Calculations on the (010) surface of LiAuAsCl (Pmmn) (11.9 Å film) with PBE yield an electron work function of 4.84 eV.

Calculations on a neutral Li-site vacancy in Li2HgI4 (P-42m, #111) (periodic cell with 28 atoms) with PBE yield an average outward relaxation of the first-neighbor shell around the defect of -0.179 angstrom and a largest displacement magnitude among host-lattice atoms of 0.287 angstrom.

With rev-vdW-DF2, we obtain for Ta5NbN6(10-10) (P-62m, #189) (t_film = 9.0 Å) a DOS near EF (about ±0.2 eV) of 0.358 states/eV per atom.

When TaS2 (P63/mmc) is measured, the work function is 5.6 eV. With RPBE, we obtain for a 2D form of TaS2 (R-3m, #166) (thickness of 4 layers) an electron work function of 4.98 eV.

With LDA, we obtain for vacancy-ordered double perovskite Rb2TeCl6(111) (t_film = 18.3 Å) an E_vac − E_CBM of 3.85 eV.

Measurements on Cs2SnI6 (Fm-3m) find an ionisation energy of 5.92 eV (approximate value, X-ray photoelectron spectroscopy). With PBEsol, we obtain for vacancy-ordered double perovskite Cs2SnI6(111) (t_film = 7.0 Å) a VBM depth below vacuum of 5.80 eV.

Calculations on P substituting for Se in a sheet of WSSe (1 in 12) with MACE-MPA-0+D3(BJ) (machine-learned potential) yield an energy of substitution of 0.87 eV.

Calculations on Nb2O5(010) (Pmmn, #59) (t_film = 13.0 Å) with PBE yield a specific surface energy of 0.58 J/m^2.